compound; symmetry; case; lab value; theory; remark; result
HgTiN₂; P3m1; (11-20) surface, 3.4 Å film; -; AM05; -; ionization energy 4.16 eV
TiTa2Al9; Fmmm; -; -; rev-vdW-DF2; -; density of states within about 0.4 eV of the Fermi level 0.269 states/eV per atom
AlGa₅NP₂As₃; Cm; -; -; PET-MAD-S 1.6 (machine-learned potential); -; "longitudinal speed of sound in a polycrystal 5.568 km/s; transverse speed of sound in a polycrystal 3.241 km/s; elastic Debye temperature 397.1 K"
SnZrS₄; -; atomically thin sheet; -; HSE03; -; electron affinity 6.10 eV
ZrMoS₄; Pmma; atomically thin sheet, 1 layer; -; DFT-LDA; -; work function 6.38 eV
Si₃Ge₂Sn; P3m1; (11-20) surface, 4.0 Å film, hydrogen-capped; -; DFT (PBEsol); -; electron affinity 3.00 eV
Ag3Al; Pmmn; -; -; DFT (PBEsol); -; density of states within about 0.2 eV of the Fermi level 0.298 states/eV per atom
Ti₃NbAl₂C₂; P3m1; (11-20) surface, 4.6 Å film; -; DFT (PBE); -; surface energy 2.46 J/m²
YbGePI; R3m; -; -; rev-vdW-DF2; -; volume 26.6 Å³ per atom
GeIn2Te4; R3m; sheet, 2 layers; -; r2SCAN+rVV10; -; cleavage energy 0.32 J/m²
Mg₃CdCu₈; P-4m2; neutral Cu on the Mg site (Cu_Mg) (next to 12 Cu and 4 Mg), 24-atom cell; -; LAK; -; density of states within about 0.4 eV of the Fermi level 0.360 states/eV per atom
Sr₃HfTi₂O₉; P4/mmm; La incorporated on the Sr sublattice (La_Sr) (site 2 of 2), 1 in 6; -; DFT (PBE); doubtful: the moment doesn't fit the electron count, so bands are partly filled on this k-mesh; "net spin moment of the cell 0.684 μB; largest spin moment on one atom 0.149 μB"
Pt3Ge; C2/m; (010) surface, 3.9 Å film; -; DFT (PBEsol); -; "mean distance to the nearest neighbour 2.398 Å; distance between the film's outermost nuclei 3.180 Å; shortest distance between two atoms 2.335 Å"
InGaAlSb₃; P3m1; (11-20) surface, 8.9 Å film; -; DFT (PBE); -; electron affinity 3.92 eV
Si₃GeSn₂; P3m1; (11-20) surface, 4.1 Å film, hydrogen-capped; -; DFT (PBEsol); -; calculated smallest direct gap 1.949 eV
ScAlN₂; P4/mmm; (110) surface, 6.4 Å film; -; DFT (PBEsol); -; "mean distance to the nearest neighbour 2.063 Å; distance between the film's outermost nuclei 4.386 Å; shortest distance between two atoms 1.952 Å"
Ba₂As₂Se₅; P2₁; neutral As monovacancy (V_As) (site 1 of 4), 36-atom cell, from the pure elements; -; DFT-LDA; doubtful: it includes the strain energy of another functional's geometry; formation energy 2.00 eV
Si₉C; Imm2; -; -; DFT (PBEsol); -; volume 17.7 Å³ per atom
GeSi₉; R3m; Al incorporated on the Si sublattice (Al_Si) (site 9 of 9), 1 in 36; -; PET-OMat-S (machine-learned potential); -; substitution energy 0.69 eV
Sc₂Se₂Te; -; As incorporated on the Te sublattice (As_Te) in a sheet, 1 in 7; -; vdW-DF-cx; -; work function 6.09 eV
1T'-molybdenum ditelluride; -; atomically thin sheet, 2 layers; MoTe2 (1T' (monoclinic), P21/m): work function 4.5 eV (film, UPS); DFT-LDA; -; work function 4.70 eV
MoSeTe; P6₃mc; -; -; PBE0@PBE; -; calculated smallest direct gap 2.439 eV
CdNiSe₂; R3m; (11-20) surface, 4.1 Å film; -; PET-OMat-S (machine-learned potential); -; surface energy 0.27 J/m²
B2 ZrRu; -; (110) surface, 9.1 Å film; -; MACE-MPA-0 (machine-learned potential); -; surface energy 1.86 J/m²
TaNbCTe; Imm2; (100) surface, 9.6 Å film; -; PET-MAD-S 1.6 (machine-learned potential); -; surface energy 0.99 J/m²
CdZnSe₂; P3m1; (11-20) surface, 8.3 Å film; -; DFT-LDA; -; electron affinity 4.36 eV
In₂SeS; P6₃mc; atomically thin sheet, 3 layers; -; PBEsol+D3(BJ); doubtful; electron affinity 5.11 eV
TaNbC₂; P-6m2; (11-20) surface, 7.6 Å film; -; DFT (r2SCAN); doubtful: it includes the strain energy of another functional's geometry; surface energy 2.57 J/m²
Ge2SiC; P-4m2; neutral Ge vacancy, 32-atom cell, from the pure elements; -; DFT (r2SCAN); -; formation energy 1.79 eV
Ga₅AlPN₂As₃; Pm; -; -; PET-MAD-S 1.6 (machine-learned potential); -; "shear modulus (Hill average) 51.85 GPa; Young's modulus (Hill average) 130.5 GPa; highest zone-centre vibration of the computed cell 528.6 cm⁻¹; energy of mixing from Ga5AlP3As3 and Ga5AlN3As3 in the Pm structure 74.14 meV/atom; Poisson's ratio (Hill average) 0.259; Vickers hardness (empirical estimate) 7.829 GPa"
Bi3SbTe6; Cm; sheet, 1 layer; -; r2SCAN+D3(BJ); doubtful; electron affinity 4.31 eV
Mg₃ZnSn₂Ge₂N₈; P1; -; -; PET-OMat-S (machine-learned potential); -; "transverse speed of sound in a polycrystal 3.841 km/s; elastic Debye temperature 539.4 K"